First-principles data

chalcopyrite copper gallium ditelluride (#122) | PBE+D3 | shear modulus of a randomly oriented polycrystal: 25.5 GPa | orientation-averaged Young's modulus: 66.3 GPa | polycrystalline Poisson's ratio ν: 0.298 | single-crystal elastic constant C11: 76.4 GPa | single-crystal elastic constant C12: 44.3 GPa | single-crystal elastic constant C13: 43.9 GPa [experiment: Young's modulus = 60.4 GPa (chalcopyrite, ultrasound)]
wurtzite cadmium(II) selenide (#186) | revPBE+D3 (remark: the highest polar mode's) | ωTO(Γ): 172 1/cm [experiment: zone-centre TO phonon = 20.6 meV (300 K)]
CdEuGeS4 (#40) | HSE06 | formation enthalpy: -1.10 eV per atom
rock-salt BaO (Fm-3m) | optB88-vdW | shear modulus of a randomly oriented polycrystal: 38.0 GPa | orientation-averaged Young's modulus: 97.7 GPa | polycrystalline Poisson's ratio ν: 0.284 | single-crystal elastic constant C11: 134 GPa | single-crystal elastic constant C12: 46.3 GPa | single-crystal elastic constant C13: 46.3 GPa [experiment: shear modulus = 36.7 GPa (rock salt, 280 K, adiabatic, Hill average of single-crystal constants, ultrasonic pulse), Poisson's ratio = 0.297 (isotropic average of measured elastic constants), C11 = 126.1 GPa (experimental value quoted from Madelung's handbook), C12 = 49 GPa]
tetragonal TlInTe2 (I4/mcm), on the r2SCAN+rVV10 structure | CAM-B3LYP | computed Eg: 3.26 eV [experiment: band gap = 0.86 eV (indirect)]
perovskite YTiO3 (Pnma) | BLYP | cell parameter a: 5.744 angstrom | length of lattice vector b: 7.777 angstrom | unit-cell parameter c: 5.390 angstrom [experiment: a = 5.689, b = 7.609, c = 5.335 Å (293 K, diffraction, on the paper's own axes)]
B2Bi4O9 (#14) | B3LYP | computed smallest direct band-gap energy Eg,dir: 4.41 eV [experiment: band gap = 3.02 eV]
1T-ZrSe2 (P-3m1) | HSEsol | cell parameter a: 3.751 angstrom | unit-cell parameter c: 6.243 angstrom [experiment: a = 3.798, c = 6.192 Å (hexagonal)]
strontianite (strontium carbonate) (#62) | r2SCANh | shear modulus of a randomly oriented polycrystal: 33.6 GPa | orientation-averaged Young's modulus: 86.3 GPa | polycrystalline Poisson's ratio ν: 0.282 | single-crystal elastic constant C11: 78.2 GPa | single-crystal elastic constant C12: 35.0 GPa | single-crystal elastic constant C13: 45.8 GPa [experiment: shear modulus = 31 GPa (Brillouin scattering)]
LB4 (#110) | HSEsol | compression modulus: 40 GPa
indium orthovanadate-III | vdW-DF2 | compression modulus: 74 GPa [experiment: bulk modulus = 69 GPa (powder, synchrotron X-ray diffraction in a diamond-anvil cell)]
thallium tantalum sulfide (TlTaS3) (#62) | PBE | computed smallest direct band-gap energy Eg,dir: 0.64 eV [experiment: band gap = 0.78 eV (chain structure of edge-sharing double octahedra, powder, optical measurement)]